tetragonal Ir2AgNi [P4/mmm, no. 123] was studied in DFT (PBEsol) (remark: without LO-TO splitting), where its top optical phonon equals 239 cm-1. Within DFT (LDA), Cu3Au-type Au3Li is found to have a density of states within about 0.2 eV of the Fermi level of 0.296 states/eV per atom and a mean Fermi velocity of 7.298 10⁵ m/s. NiAs-type NiTe was studied in DFT (r2SCAN), where its resistivity from phonons at 300 K (in the basal plane) equals 22.22 μΩ cm, its resistivity from phonons at 300 K (along c) equals 15.51 μΩ cm, its electron-phonon coupling constant λ equals 0.534 and its electrons' mean free path at 300 K equals 5.279 nm. tetragonal NbVHfN3 [I4mm, no. 107] (with the lattice vectors of HfTiNbN3) was studied in DFT (r2SCAN), where its calculated band gap equals 0.00 eV. rutile SnO2 [P42/mnm, no. 136] was studied in DFT (PBE), where its volume equals 12.6 Å³/atom. Measurements on it find a volume of 11.91 Å³/atom (diffraction). Within PET-OMAD-S (machine-learned potential), tetragonal ordered Al0.5In0.5P [P-4m2, no. 115] is found to have an energy of mixing from InP and AlP in the F-43m structure of 11.95 meV/atom. Within rigid-ion Morse (force field), hexagonal ordered Mg0.5Zn0.5O [P-6m2, no. 187] (+1% strain applied along the [1-100] axis) is found to have a volume of 11.0 Å³/atom. Within DFT (PBE), trigonal Al2Ru3Cu [P-3m1, no. 164] (with the lattice vectors of NbRu3Al2) is found to have a density of states within about 0.2 eV of the Fermi level of 1.189 states/eV per atom. Within DFT (LDA), rocksalt PbSe [Fm-3m, no. 225] (remark: doubtful: the gap is so narrow that the bands may be crossed or inverted) is found to have a calculated band gap of 0.04 eV. Experimentally, it has a band gap of 0.27 eV (halite). tetragonal GaAl2P2As [I-4m2, no. 119] was studied in PET-MAD-S 1.6 (machine-learned potential), where its energy of formation equals -0.62 eV/atom. NaPb3 [Pm-3m] was studied in PET-OMAD-S (machine-learned potential) (remark: without LO-TO splitting), where its top optical phonon equals 139 cm-1. tetragonal Al3P2Sb [I-4m2, no. 119] was studied in GW (G0W0 from PBE), where its calculated smallest direct gap equals 1.955 eV. Within DFT (r2SCAN), In [I4/mmm] (at 0.5 GPa) is found to have a phonon-limited resistivity at 300 K of 9.5 μΩ cm. Measurements on In (I4/mmm) at ambient pressure find a resistivity of 8 μΩ cm (polycrystal, 273 K, handbook value). cubic Ag3KBr4 [Pm-3m, no. 221] was studied in DFT (PBE), where its energy of formation equals -0.69 eV/atom. B2 W0.5Mo0.5 was studied in MACE-MPA-0 (machine-learned potential), where its volume equals 15.8 Å³/atom. tetragonal AlCuTi2 [I4/mmm, no. 139] was studied in EAM (force field), where its lowest optical phonon at the zone centre (negative if imaginary) equals 159.8 cm⁻¹. Within PET-OMat-S (machine-learned potential), tetragonal Al3CuPtRh [P4mm, no. 99] is found to have a volume of 13.9 Å³/atom. Within DFT (LDA), NaCl-type KI is found to have a Poisson's ratio (Hill average) of 0.302, a longitudinal speed of sound in a polycrystal of 2.733 km/s, a transverse speed of sound in a polycrystal of 1.455 km/s and an elastic Debye temperature of 142.1 K. Measurements on it find a Poisson's ratio of 0.3, a longitudinal speed of sound of 2.57 km/s (298 K), a transverse speed of sound of 1.382 km/s (rock salt, single crystal, 295 K, Hill average of single-crystal constants, ultrasonic pulse) and a Debye temperature of 132 K (cubic). Within DFT (PBE), rocksalt PbTe is found to have a shear modulus (Hill average) of 24.34 GPa, a Young's modulus (Hill average) of 60.39 GPa, an elastic constant C11 of 105.5 GPa, an elastic constant C12 of 5.44 GPa, an elastic constant C44 of 14.34 GPa and a Poisson's ratio (Hill average) of 0.240. When it is measured, the shear modulus is 21.1 GPa (300 K, ultrasonic pulse-echo), the Young's modulus is 58 GPa, the C11 is 107.95 GPa (altaite, 298 K), the C12 is 7.64 GPa (altaite, 298 K), the C44 is 13 GPa (302 K, ultrasonic pulse-echo) and the Poisson's ratio is 0.256 (isotropic average of measured elastic constants). Pd was studied in DFT (PBEsol), where its Poisson's ratio (Hill average) equals 0.385, its longitudinal speed of sound in a polycrystal equals 4.741 km/s, its transverse speed of sound in a polycrystal equals 2.053 km/s and its elastic Debye temperature equals 283.0 K. Experimentally, it has a Poisson's ratio of 0.39 (polycrystal, 295 K), a longitudinal speed of sound of 4.68 km/s, a transverse speed of sound of 2.005 km/s (cubic, 0 K) and a Debye temperature of 274 K (compiled low-temperature limit). orthorhombic Si2N2O [Cmc21, no. 36] (pressurized to 6 GPa) was studied in DFT (PBEsol), where its lowest optical phonon at the zone centre (negative if imaginary) equals 203.1 cm⁻¹, its mean lattice thermal conductivity at 300 K equals 79.12 W/(m K) and its mean lattice thermal conductivity at 300 K with a single isotope of each element equals 80.26 W/(m K). 3C-SiC (biaxially strained by -2.4% in the (001) plane) was studied in revTPSS (remark: doubtful), where its hole mass (harmonic mean over directions) equals 0.497 m_e. Experimentally, unstrained SiC (3C, F-43m) has a hole mass of 0.45 m_e. Within DFT (PBEsol), TiN (under uniaxial strain of +3.6% in the [001] direction, other dimensions fixed) is found to have a resistivity times mean free path, ρλ (in the basal plane) of 5.943 10⁻¹⁶ Ω m², a resistivity times mean free path, ρλ (along c) of 6.220 10⁻¹⁶ Ω m², an energy relative to the unstrained cell of 21.90 meV/atom and a uniaxial stress, positive in tension of 18.94 GPa. Within SevenNet-0 (machine-learned potential), antifluorite Rb2S [Fm-3m, no. 225] (biaxially strained by +0.8% in the (001) plane) is found to have an energy relative to the unstrained cell of 0.485 meV/atom and a mean in-plane stress, positive in tension of 0.241 GPa.